First-principles data

According to PBEsol, Ag7TaO6 (space group R3) has an energy of formation of -0.65 eV per atom.
At the PET-OMat-S (machine-learned potential) level, AgCuZn4 (space group C2/m) shows a lowest optical phonon at the zone centre (negative if imaginary) of 74.09 cm⁻¹.
According to PBEsol, quartz (silica) (space group P3221) (+0.5% uniaxial strain along [0001]) has a calculated smallest direct gap of 6.003 eV. Experiment gives unstrained SiO2 (P42/mnm) an optical gap of 8.75 eV (single crystal, 290 K, optical absorption threshold).
According to rVV10, TlTeH (space group P-1) (+1.6% biaxial strain in the (100) plane) (remark: doubtful; without LO-TO splitting) has a top optical phonon of 4201 cm⁻¹.
At the vdW-DF-C09 level, TaGe2 (space group P6222) (+1.5% shear strain between [0001] and [1-100]) shows a density of states within about 0.2 eV of the Fermi level of 0.367 states/eV per atom, an energy relative to the unstrained cell of 1.216 meV/atom and a shear stress of 1.595 GPa.
At the r²SCAN+SOC level, CaZnIn (space group C2/m) shows an energy of formation of -0.46 eV per atom.
According to evGW0@PBEsol, AgBSiO4 (space group I-4) has a calculated band gap of 5.29 eV.
According to PBEsol, PbZn3Se2Te2 (space group Cm) has an energy of formation of -0.39 eV per atom.